Simulation summary

Within r²SCAN, Ni7Cu2 [P-31m, no. 162] is found to have a crystal density of 9.28 g cm⁻³, an energy relative to competing phases of 39 meV/atom, a cohesion energy of 4.45 eV atom⁻¹ and a density of states at the Fermi level of 1.10 per eV per atom. Within optB86b-vdW, CaSn4Te5 [R-3m] is found to have a net magnetic moment μ of 0.00 μB/atom. Measurements on TiO2 (Pbcn) find a density of 4.37 g/cm³ (srilankite). Measurements on TiO2 (rutile, P42/mnm) find a cohesive energy of 6.6 eV per atom. columbite titanium dioxide was studied in r²SCAN, where its crystal density equals 4.33 g cm⁻³, its energy relative to competing phases equals 8 meV/atom and its cohesion energy equals 6.77 eV atom⁻¹. Tl2Ca3Br8 [C2/m, no. 12] was studied in a hybrid's calculation of manganese's light (HSE06 ΔSCF on r2SCAN+U's structure, scaled to measurement), where its E_em(Mn²⁺) equals 1.992 eV. The (131) surface of SmNiSi3 [Cmmm] was studied in RPBE, where its DFT (RPBE) adsorption energy for C* equals 2.95 eV. Interstitial S in HfZr5C6 [C2/m] was studied in r²SCAN (remark: with one C atom pushed out of its site, with the framework broken), where its S binding energy (one added atom) equals -1.65 eV. Within r²SCAN, thorium oxyselenide (ThOSe) [P4/nmm, no. 129] is found to have a CBM effective mass of 0.51 m0. Sr2Mn3O8 [R-3m, no. 166] was studied in r²SCAN, where its bulk modulus B_0 equals 133 GPa.